{"formula": "tetragonal calcium zirconium trioxide", "sg": "No. 140", "xc": "PW91", "remark": "doubtful: it includes the strain energy of another functional's geometry", "energy relative to the Pm3̄m phase [meV/atom]": -111.0}
{"formula": "trigonal C₂PbSi₂Sn", "sg": "No. 156", "case": "on the lattice of GeSi2C2Sn", "xc": "r2SCAN", "DOS near E_F (about ±0.4 eV) [states/eV per atom]": 0.271}
{"formula": "tetragonal BaHf₂O₆Sr", "sg": "No. 123", "case": "+1% biaxial strain in the (001) plane", "xc": "PBE", "perpendicular strain ε_⊥ along the (001) normal [%]": -0.444}
{"formula": "monoclinic MgSe₈Zn₇", "sg": "No. 6", "xc": "PBE", "remark": "doubtful: it includes the strain energy of another functional's geometry", "heat of formation [eV atom⁻¹]": -0.8}
{"formula": "tetragonal AlO₆Pb₂Ta", "sg": "No. 123", "xc": "HSE06@PBE", "calculated smallest valence-to-conduction band gap at the same k-point [eV]": 2.911}
{"formula": "orthorhombic OSeV", "sg": "No. 65", "xc": "PBEsol", "DOS near E_F (about ±0.2 eV) [states/eV per atom]": 0.470, "spin polarization near the Fermi level [%]": 68.08, "maximum local spin moment [μ_B]": 1.093}
{"formula": "tetragonal BaHfO₆SnSr", "sg": "No. 123", "xc": "r2SCAN", "calculated band-gap energy [eV]": 2.6}
{"formula": "tetragonal CuW", "sg": "No. 129", "xc": "PBEsol", "heat of formation [eV atom⁻¹]": 0.4}
{"formula": "TiCoGe", "sg": "P-62m", "case": "-0.75% biaxial strain in the (0001) plane", "xc": "PBE", "net magnetization [μB per atom]": 0.1}
{"formula": "rock-salt stannous sulfide", "sg": "No. 225", "xc": "PBE", "polycrystalline P-wave velocity [km s⁻¹]": 4.386, "transverse elastic wave velocity in the polycrystal [km s⁻¹]": 2.498, "θ_D from the mean sound velocity [K]": 283.0, "measured": "SnS (Pnma): longitudinal speed of sound 3715 m/s (ultrasonic pulse echo), transverse speed of sound 1701 m/s (ultrasonic pulse echo); SnS (orthorhombic, Pnma): Debye temperature 270 K (80 K)"}
{"formula": "ZrSiC2", "sg": "R3m", "xc": "PBEsol", "hole effective mass m_h* harmonically averaged over directions [m_e]": 0.800}
{"formula": "monoclinic Ba₂O₆RuSn", "sg": "No. 12", "case": "on the lattice of Sr2RuSnO6", "xc": "WC", "net magnetization [μB per atom]": 0.2}
{"formula": "monoclinic Ge₅N₈Si", "sg": "No. 6", "case": "+1.5% uniaxial strain along [010]", "xc": "PBE", "unit-cell parameter a [Å]": 8.008, "lattice constant b [Å]": 3.125, "cell length c [Å]": 8.026, "density [g/cm^3]": 4.799, "average distance from each atom to its closest neighbor [Å]": 1.825, "shortest bond length from Si to its first coordination sphere [Å]": 1.746}
{"formula": "trigonal HfMoN₂", "sg": "No. 164", "case": "-1% biaxial strain in the (11-20) plane", "xc": "PET-MAD-S 1.6 (machine-learned potential)", "volume per atom [Å³/atom]": 11}
{"formula": "monoclinic Mo₂Nb₂W", "sg": "No. 12", "case": "+2.4% uniaxial strain along [010]", "xc": "PW91", "DOS near E_F (about ±0.2 eV) [states/eV per atom]": 0.540}
{"formula": "monoclinic Cu₃O₄Zr", "sg": "No. 10", "case": "at 1.5 GPa", "xc": "r2SCAN", "maximum local spin moment [μ_B]": 0.599}
{"formula": "orthorhombic Hf₃N₂O₃", "sg": "No. 63", "xc": "PBE0@PBE", "calculated band-gap energy [eV]": 5.4}
{"formula": "orthorhombic B₂GaN₄Sc", "sg": "No. 38", "xc": "HSE03", "remark": "doubtful: the step to a band edge, which was taken from another method's bands, may not hold here", "calculated band-gap energy [eV]": 3.0}
{"formula": "MgZnO2", "sg": "Pmc21", "case": "+3% uniaxial strain along [100], other dimensions held", "xc": "r2SCAN", "strain-induced change in total energy [meV/atom]": 6.717, "longitudinal stress in uniaxial tension (+) or compression (−) [GPa]": 5.983}
{"formula": "monoclinic CdMg₃O₆Zn₂", "sg": "No. 8", "xc": "PBEsol", "shortest bond length from Zn to its first coordination sphere [Å]": 1.962, "distance from Zn to its farthest first-shell neighbor [Å]": 2.004}
{"formula": "BiPN2F2", "case": "sheet", "xc": "HSE06+D3(BJ)", "calculated band-gap energy [eV]": 3.7}
{"formula": "trigonal GeSi", "sg": "No. 156", "case": "+1% biaxial strain in the (0001) plane", "xc": "GFN1-xTB (tight binding)", "minimum optical phonon frequency ω_min at the Γ point (imaginary modes negative) [cm⁻¹]": 50.13}
{"formula": "tetragonal lutetium orthotantalate", "sg": "No. 115", "xc": "LDA", "calculated smallest valence-to-conduction band gap at the same k-point [eV]": 2.590}
{"formula": "CdZn4S5", "sg": "R3m", "case": "+2% uniaxial strain along [0001], other dimensions held", "xc": "PET-OMat-S (machine-learned potential)", "strain-induced change in total energy [meV/atom]": 3.250, "longitudinal stress in uniaxial tension (+) or compression (−) [GPa]": 2.432}
{"formula": "ZrGe2SiO8", "sg": "Immm", "xc": "rigid-ion Morse (force field)", "volume per atom [Å³/atom]": 10}
{"formula": "rhombohedral C₂FeLiO₆", "sg": "No. 155", "case": "-1.5% uniaxial strain along [0001]", "xc": "PET-OMat-S (machine-learned potential)", "strain-induced change in total energy [meV/atom]": 0.860, "longitudinal stress in uniaxial tension (+) or compression (−) [GPa]": -1.864}
{"formula": "A15 Cr₃Pt", "sg": "No. 223", "case": "started as P42/mmc", "xc": "r2SCAN", "volume per atom [Å³/atom]": 12, "measured": "volume 13.03 Å³/atom (diffraction)"}
{"formula": "tetragonal CsMn₂P₂", "sg": "No. 139", "xc": "r2SCAN", "calculated band-gap energy [eV]": 0.0}
{"formula": "trigonal Cd₃HgS₃Se", "sg": "No. 156", "xc": "PBE", "remark": "doubtful: the gap is so narrow that the bands may be inverted", "electron band mass [m_e]": 0.05}
{"formula": "cubic MnO₆Sr₂Ti", "sg": "No. 225", "xc": "r2SCAN", "net magnetization [μB per atom]": 0.0}
{"formula": "A15 Nb3Si", "sg": "Pm-3n", "case": "at 4 GPa", "xc": "PET-OMAD-S (machine-learned potential)", "volume per atom [Å³/atom]": 16, "measured": "Nb3Si (Pm-3m) at ambient pressure: volume 18.79 Å³/atom (diffraction)"}
{"formula": "trigonal As₂Ga₃N", "sg": "No. 156", "case": "+0.5% uniaxial strain along [0001]", "xc": "PBE", "volume per atom [Å³/atom]": 20}